Simulation summary

Within vdW-DF-C09, Zr substituting for Ca in Ca2Pd3Ge (R-3m) (12.5% Zr) is found to have a density of states within about 0.4 eV of the Fermi energy of 0.474 states/eV per atom.
Within PBE+D3, the (001) surface of BaCO3 (Pnma) (8.9 Å film) is found to have a conduction band minimum below the vacuum level of 0.5 eV.
SnSi5Ge6 (Cm) was studied in GGA-PBE (remark: doubtful), where its electron band mass equals 0.10 m₀.
Br₃RbZn (P6₃/mmc, no. 194) was studied in GGA-PBEsol, where its volume equals 29 Å³/atom.
Within DFT-LDA, the (101̄0) surface of C₆Ge₅Si (P31m, no. 157) (4.8 Å thin film) is found to have a conduction band minimum below the vacuum level of 4.9 eV.
ordered Mg₀.₅Cd₀.₅Te (P3m1, no. 156) was studied in GLLB-SC, where its calculated bandgap energy equals 2.5 eV.
Within GGA-PBEsol, Hf₂O₁₂Si₂SnZr (C2, no. 5) is found to have an electron band mass of 1.23 m₀.
A neutral C interstitial in TaMoN2 (P-3m1) (36-atom cell, from the pure elements) was studied in GGA-PBE (remark: doubtful: it includes the strain energy of another functional's geometry), where its E_f equals 6.5 eV.
The (0 1 0) surface of marcasite-type ruthenium diantimonide (Pnnm, no. 58) (6.7 Å thin film) was studied in r²SCAN, where its average nearest-neighbor distance ⟨dNN⟩ equals 2.573 Å, its vertical distance between the film's topmost and bottommost nuclei equals 5.336 Å and its shortest interatomic distance equals 2.537 Å.
zinc-blende magnesium telluride was studied in HSE06@PBE, where its calculated largest Eg near the Fermi energy equals 3.082 eV and its calculated E_gap (HOMO-LUMO) equals 3.082 eV. When it is measured, the band gap is 3.6 eV.
Within revTPSS, the (010) surface of marcasite-type OsP2 (Pnnm) (17.7 Å film) is found to have a conduction band minimum below the vacuum level of 4.9 eV.
Within r²SCAN, a neutral silicon vacancy (next to 5 Si, 3 Ta and 2 W) in Si₄TaW (C2/m, no. 12) (pure-element reservoirs, 36-atom supercell) is found to have an E_f of 2.9 eV.